First-principles data

PET-OMat-S (machine-learned potential) predicts that a neutral native carbon interstitial (C(i)) in tetragonal Hf4CN3 (I4/mmm) (relative to the pure elements, supercell of 32 atoms) has a defect formation enthalpy ΔHf of 4.45 eV.

RPBE gives rock salt ScSb (Fm-3m) an average DOS within approximately ±0.2 eV of the Fermi level of 0.179 states/eV per atom and an average band velocity magnitude at EF of 6.668 10⁵ m/s.

RPBE gives chlorine replacing sulfur (Cl(S)) in a sheet of WS2 (on 1 of 24 sublattice sites) (remark: doubtful: it includes the strain energy of another functional's geometry) a substitutional energy of 1.72 eV.

GGA-PBE gives orthorhombic Zr2NbC3 (Immm) a calculated bandgap energy of 0.00 eV.

GGA-PBEsol gives a (100)-oriented monoclinic IrRh5 surface (C2/m) (13.3 Å thick) (remark: doubtful: it includes the strain energy of another functional's geometry) a surface energy γ of 2.44 J m-2.

GGA-PBEsol gives monoclinic ordered In0.5Ga0.5N (Cm) a calculated maximum gap around the Fermi energy of 0.317 eV and a calculated HOMO-LUMO gap of 0.317 eV. As measured, In0.5Ga0.5N (alloy, wurtzite, P63mc) has a band gap of 1.75 eV (film, 295 K, optical absorption).

GW (G0W0@PBE) gives Cu3TaSe2S2 (Cmm2) a calculated bandgap energy of 2.45 eV.

GGA-PBEsol gives phosphorus replacing oxygen (P(O)) in anatase-type SnO2 (on 1 of 20 sublattice sites) a calculated maximum gap around the Fermi energy of 0.368 eV and a calculated HOMO-LUMO gap of 0.368 eV. Measurements on undoped SnO2 (phase not stated) find a band gap of 3.6 eV (macroscopic bulk).

r²SCAN predicts that In substituting for Sn (site 2 of 4) in Sn2Ge2C (Cm) (12.5% In) (remark: doubtful) has an average DOS within approximately ±0.4 eV of the Fermi level of 0.123 states/eV per atom.

PBE+D3(BJ) gives ZrSSe (P3m1) a calculated maximum gap around the Fermi energy of 0.418 eV and a calculated HOMO-LUMO gap of 0.418 eV. In the lab, ZrSSe (P-3m1) shows a band gap of 1.46 eV (single crystal, n-type, approximate).

PET-MAD-S 1.6 (machine-learned potential) predicts that neutral boron on the carbon site (B(C)) in monoclinic LaB2C2 (C2/m) (relative to the pure elements, supercell of 30 atoms) has a defect formation enthalpy ΔHf of 0.55 eV.

PBE+D3(BJ) gives Al substituting for Mo in WMoSe4 (P-6m2) (1 in 4) a substitutional energy of 2.91 eV.

GGA-PBE gives vysotskite (PdS) an a-axis lattice constant of 6.508 Å and a c lattice constant of 6.666 Å. Measurements on it find a = 6.43, c = 6.63 Å (tetragonal).

GGA-PBEsol predicts that a neutral vacant silver site (Va(Ag)) in rhombohedral AgCrS2 (R3m) (28-atom simulation cell) has a mean radial displacement of the defect's first coordination shell (positive outward) of 0.006 Å and a maximum host-atom displacement Δr_max of 0.312 Å.

GGA-PBEsol gives monoclinic YInHf2O7 (C2) an electron effective mass m* of 0.55 mₑ.

GGA-PBEsol gives a neutral vacant nitrogen site (Va(N)) (next to 1 Ge, 1 Si and 2 Sn) in monoclinic ordered SnGe1.5Si0.5N4 (C2/m) (28-atom simulation cell) (remark: doubtful) a net spin magnetization integrated over the cell of 0.089 μ_B and a largest local magnetic moment (spin contribution) of 0.016 μ_B.

GGA-PBEsol predicts that a (110)-oriented orthorhombic Ta2O5 surface (Cmmm) (7.4 Å thick) has an average nearest-neighbor distance of 1.888 Å, a slab thickness between the outermost nuclei of 5.914 Å and a shortest interatomic distance of 1.834 Å.

GGA-PBEsol predicts that monoclinic W2MoSi3Ge3 (C2) has a crystal density of 10.04 g/cc, an average nearest-neighbor distance of 2.598 Å, an a-axis lattice constant of 4.677 Å, a unit-cell parameter b of 8.108 Å, a c lattice constant of 6.684 Å and a lattice parameter β (conventional cell) of 90.05 deg.

r²SCAN predicts that tantalum replacing tungsten (Ta(W)) in orthorhombic WPt2 (Immm) (on 1 of 9 sublattice sites) has a substitutional energy of -1.49 eV.

r²SCAN gives a neutral native tungsten interstitial (W(i)) in trigonal W2C (P-31m) (27-atom simulation cell) an average DOS within approximately ±0.4 eV of the Fermi level of 0.431 states/eV per atom.

GGA-PBEsol predicts that hexagonal Pt6SiGe2 (P-6) has an E_f of -0.47 eV/atom.

GGA-PBEsol gives monoclinic AgGaSeTe (Cm) an atomic volume of 22.1 Å3/atom.

optB88-vdW predicts that Ge2NBr (Pmn21) has an electron effective mass m* of 0.45 mₑ.

PBE+D3(BJ) predicts that monoclinic Bi3SbSe3Te3 (Cm) has an atomic volume of 30.4 Å3/atom.

r²SCAN gives a neutral vacant silicon site (Va(Si)) (site 4 of 6) in triclinic Si6C5Ge (P1) (36-atom simulation cell) an average DOS within approximately ±0.4 eV of the Fermi level of 0.167 states/eV per atom.

GGA-PBEsol predicts that monoclinic BaMoAsPO8 (Cm) has an average distance from P to its 4 nearest neighbors of 1.550 Å and an average distance from As to its 4 nearest neighbors of 1.715 Å.

GGA-PBEsol predicts that C substituting for N (next to 3 Ti and 3 Zr) in ZrTi2Cr2N5 (R3m) (20% C) has an a-axis lattice constant of 3.036 Å, a c lattice constant of 36.14 Å, a mean distance between the dopant and its 6 nearest neighbours of 2.180 Å and a lattice volume change on a per-atom basis of 1.603 %.

SevenNet-0+D3(BJ) (machine-learned potential) gives N substituting for O in xenotime YPO4 (I41/amd) (1 in 24) a substitutional energy of 5.14 eV.

LDA gives antimony replacing niobium (Sb(Nb)) in hexagonal NbWO4 (P-6m2) (on 1 of 4 sublattice sites) an average DOS within approximately ±0.4 eV of the Fermi level of 0.265 states/eV per atom.

HSE06@PBE predicts that tetragonal Ge2SiN4 (I-42d) has a calculated bandgap energy of 3.67 eV.

PBE+U gives titanium replacing yttrium (Ti(Y)) in rhombohedral LiYS2 (R-3m) (doped with 25% titanium) a net spin magnetization integrated over the cell of 1 μ_B and a largest local magnetic moment (spin contribution) of 0.885 μ_B.

MACE-MPA-0+D3(BJ) (machine-learned potential) predicts that In3Sb3SeTe2S6 (Cm) has an atomic volume of 25.1 Å3/atom.